When β-Si3N4 (P63/m) (started as P63/m) is calculated with DFT-PBEsol, the C33 is 533.4 GPa and the C44 is 96.50 GPa. As measured, it has a C33 of 574 GPa (β, single crystal) and a C44 of 108 GPa (single crystal, Brillouin scattering).
We ran DFT-PBE on WC-type NbN (lattice parameters set to WN values) and found that its C33 is 839.2 GPa, its C44 is 255.5 GPa, its Poisson's ratio (Hill) is 0.240, its polycrystalline longitudinal sound velocity is 9.198 km s⁻¹, its speed of sound (shear waves, polycrystal) is 5.378 km s⁻¹ and its Θ_D (elastic) is 815.1 K. Experiment gives unstrained NbN (hexagonal epsilon-NbN, P63/mmc) a Poisson's ratio of 0.272 (ceramic, 300 K, ultrasonic interferometry), a longitudinal speed of sound of 8.77 km/s (ceramic, 300 K, ultrasonic interferometry) and a transverse speed of sound of 4.91 km/s (ceramic, 300 K, ultrasonic interferometry). Experiment gives unstrained NbN (phase not stated) a Debye temperature of 309 K.
We ran DFT (LDA) on InAlNSb (R3m) and found that its C33 is 150.4 GPa, its C44 is 24.35 GPa, its Poisson's ratio (Hill) is 0.356, its polycrystalline longitudinal sound velocity is 4.418 km s⁻¹, its speed of sound (shear waves, polycrystal) is 2.091 km s⁻¹ and its Θ_D (elastic) is 254.6 K.
We ran DFT-PBEsol on wurtzite AlSb (P63mc) (on the lattice of GaSb) and found that its C33 is 116.2 GPa, its C44 is 22.90 GPa, its Poisson's ratio (Hill) is 0.289, its polycrystalline longitudinal sound velocity is 4.763 km s⁻¹, its speed of sound (shear waves, polycrystal) is 2.592 km s⁻¹ and its Θ_D (elastic) is 280.0 K. In the lab, unstrained AlSb (F-43m) shows a longitudinal speed of sound of 4.85 km/s (298 K), a transverse speed of sound of 2.84 km/s and a Debye temperature of 292 K. In the lab, unstrained AlSb (zincblende, F-43m) shows a Poisson's ratio of 0.33.